Crystal & Space group & Case & Theory & Calculated smallest direct gap [eV] & observed \\
\hline
rock-salt ScN(001) slab & Fm$\bar{3}$m & 6.8 Å film & PBE0 & 1.909 & bulk ScN (rock-salt, Fm-3m): smallest direct gap = 2.1 eV \\
chalcopyrite GaAgSe$_2$(110) slab & - & 8.4 Å film & HSE06 & 2.378 & bulk GaAgSe2 (I-42d): band gap = 1.76 eV (single crystal, 295 K, optical absorption edge) \\
Zn2PBr & R3m & - & HSE06 & 0.808 & - \\
rock-salt CsCl & Fm-3m & (001) surface, 13.8 Å film & PBEsol & 4.760 & bulk CsCl (Pm-3m): band gap = 8.4 eV (approximate, exciton absorption not clearly separated, optical absorption) \\
tetragonal SnPb$_2$Se$_2$Te(110) slab & I4/mmm & 12.2 Å film & r2SCAN & 0.431 & - \\
InGa5Se4S2 & Cm & - & HSE06@PBE & 1.611 & - \\
zinc-blende HgSe(110) slab & F$\bar{4}$3m & 4.4 Å film & PBE+D3(BJ) & 1.147 & bulk HgSe (F-43m): band gap = 0.0 eV (zero-gap material) \\
monoclinic ordered In$_{0.4}$Ga$_{0.2}$Al$_{0.4}$P(010) slab & Cm & 4.0 Å film & HSE06@PBE & 2.839 & - \\
tetragonal GaIn$_2$Sb$_3$(100) slab & I$\bar{4}$m2 & 4.5 Å film & LDA & 0.755 & - \\
monoclinic ordered GaTe$_{0.5}$Se$_{0.5}$ & Cm & - & HSE06@PBE & 1.273 & GaTe0.5Se0.5 (alloy, monoclinic, C2/m): band gap = 1.8 eV (nanostructure, photoluminescence) \\
monoclinic TaYO$_4$(100) slab & P2$_1$ & 10.3 Å film & PBE & 3.126 & bulk TaYO4 (C2/c): band gap = 5.0 eV (transmittance) \\
tetragonal ZnLiPS$_4$(100) slab & I$\bar{4}$ & 14.3 Å film & PBE & 2.795 & - \\